According to SevenNet-0 (machine-learned potential), CaMgGe (F-43m) (-3% biaxial strain in the (111) plane) has an energy relative to the unstrained cell of 10.45 meV/atom and a mean in-plane stress, positive in tension of -2.193 GPa.
At the LDA level, Ni2CdO4 (Fd-3m) ((110) plane strained biaxially by +1.5%) shows a computed band gap of 0.00 eV.
According to PBE+D3(BJ), HfSSe (P3m1) ((0001) plane strained biaxially by +3%) has a lowest optical phonon at the zone centre (negative if imaginary) of 108.7 cm⁻¹.
According to r2SCAN, WTaN2 (Pmm2) ((010) plane strained biaxially by +3%) (remark: without LO-TO splitting) has a top optical phonon of 560 cm⁻¹.
According to PBE, SnGeSi2O8 (C2) (uniaxially strained by +2% along [100]) has a lattice constant a of 7.418 Å, a lattice constant b of 7.222 Å, a lattice constant c of 7.335 Å, a density of 3.173 g/cm³, a mean distance to the nearest neighbour of 1.683 Å and a shortest distance from O to its first shell of neighbours of 1.646 Å.
According to PBE, Ag3NaCl4 (P-43m) has a computed smallest direct gap of 1.855 eV.
According to r2SCAN, VCsBr3 (P63/mmc) ((10-10) plane strained biaxially by +4.5%) (remark: not the ground state) has a largest spin moment on one atom of 2.597 μB, an energy relative to the unstrained cell of 13.46 meV/atom and a mean in-plane stress, positive in tension of 1.340 GPa. In the lab, unstrained VCsBr3 (P63/mmc) shows an ordered moment of 1.87 μB (for V, neutron diffraction).
According to PBEsol, Co4C2AsCl (P-6m2) has a computed band gap of 0.00 eV.
According to PET-OMat-S (machine-learned potential), CoRu (Pm-3m) has an energy relative to the Cmmm structure of -55.69 meV/atom.
At the PBEsol level, Pb2Zn2Ca (P4/nmm) shows an energy of formation of -0.14 eV per atom.
According to PBE, WC-type TaC (P-6m2) has a density of states within about 0.2 eV of the Fermi level of 0.810 states/eV per atom and a mean Fermi velocity of 3.729 10⁵ m/s.
At the HSE06 level, TiHfS4 (P-3m1) ((0001) plane strained biaxially by -1%) shows a computed band gap of 1.00 eV.
According to PBEsol, In2CdLi (F-43m) (in the LiMgIn2 lattice) (remark: doubtful) has a density of states within about 0.2 eV of the Fermi level of 0.459 states/eV per atom and a mean Fermi velocity of 10.09 10⁵ m/s.
At the r2SCAN+rVV10 level, Ge2Sc2Te5 (P-3m1) shows an energy of formation of -0.77 eV per atom.
At the PBEsol level, Sn3Mg2O5 (R3m) shows a density of 5.306 g/cm³, a mean distance to the nearest neighbour of 2.114 Å, a lattice constant a of 3.281 Å, a lattice constant c of 48.83 Å and a mean distance from the Sn site to its 4 nearest neighbours of 2.311 Å.
At the rigid-ion Morse (force field) level, ZnMgO2 (P4mm) (uniaxially strained by -0.75% along [001]) shows an energy relative to the unstrained cell of 0.416 meV/atom and a uniaxial stress, positive in tension of -1.948 GPa.
At the RPBE level, PdNi7Si8 (Cm) (-3% biaxial strain in the (001) plane, other dimensions held) shows a computed band gap of 0.00 eV.
According to PBEsol+D3(BJ), a 2D form of Ga2SeS (remark: doubtful) has a hole mass (harmonic mean over directions) of 3.495 m_e.
According to PET-OMat-S (machine-learned potential), BSb (I4/mmm) has a volume of 15.6 Å³ per atom.
At the LDA level, a sheet of SnGeSeTe (+3% uniaxial strain along a shortest lattice vector, other dimensions held) (remark: doubtful) shows an ionization potential of 5.20 eV.
According to LDA, VBr2 (P-3m1) (remark: not the ground state) has a volume of 23.5 Å³ per atom.
According to PBE, BiRuSr2O6 (P4/mmm) (in the Sr2RuNbO6 lattice) has a net moment of 0.17 μB per atom.
At the GFN1-xTB (tight binding) level, Ti8C5 (R-3m) (-1.5% biaxial strain in the (0001) plane) shows an energy relative to the unstrained cell of 5.808 meV/atom and a mean in-plane stress, positive in tension of -5.676 GPa.
According to PBEsol, stishovite (SiO2) (P42/mnm) (+4.5% uniaxial strain along [110], other dimensions held) has a lowest optical phonon at the zone centre (negative if imaginary) of 226.7 cm⁻¹ and a mean electronic relative permittivity of 3.523. Experimentally, unstrained SiO2 (amorphous) has an electronic permittivity of 2.13.
According to PBE0@PBE, Hf2N2O (Cm) (+6.75% shear deformation between [010] and [100]) has a computed smallest direct gap of 3.942 eV.
At the PBE+D3(BJ) level, GeSSe (P3m1) shows an elastic constant C33 of 33.25 GPa and an elastic constant C44 of 10.89 GPa.
According to PBE+D3, AgLi5Cl6 (C2/m) (remark: doubtful: it includes the strain energy of another functional's geometry) has an energy of formation of -1.69 eV per atom.
According to PET-OMat-S (machine-learned potential), PdCo3 (P4/mmm) has a volume of 12.1 Å³ per atom.
At the MACE-MPA-0 (machine-learned potential) level, CsLuTi2O6 (P4/mmm) shows a lowest optical phonon at the zone centre (negative if imaginary) of -200.4 cm⁻¹.
At the PET-OMat-S (machine-learned potential) level, TaGaCd2P4 (Pmm2) (in the Cd2GaTaAs4 lattice) shows a lowest optical phonon at the zone centre (negative if imaginary) of 51.98 cm⁻¹.
At the PBE level, WSnO5 (Pmc21) ((100) plane strained biaxially by -1.6%) (remark: doubtful) shows a hole mass (harmonic mean over directions) of 4.029 m_e.
At the PBEsol level, SnSi2Ge3 (P3m1) (+1% biaxial strain in the (0001) plane) shows a density of states within about 0.2 eV of the Fermi level of 0.044 states/eV per atom, an energy relative to the unstrained cell of 2.116 meV/atom and a mean in-plane stress, positive in tension of 1.502 GPa.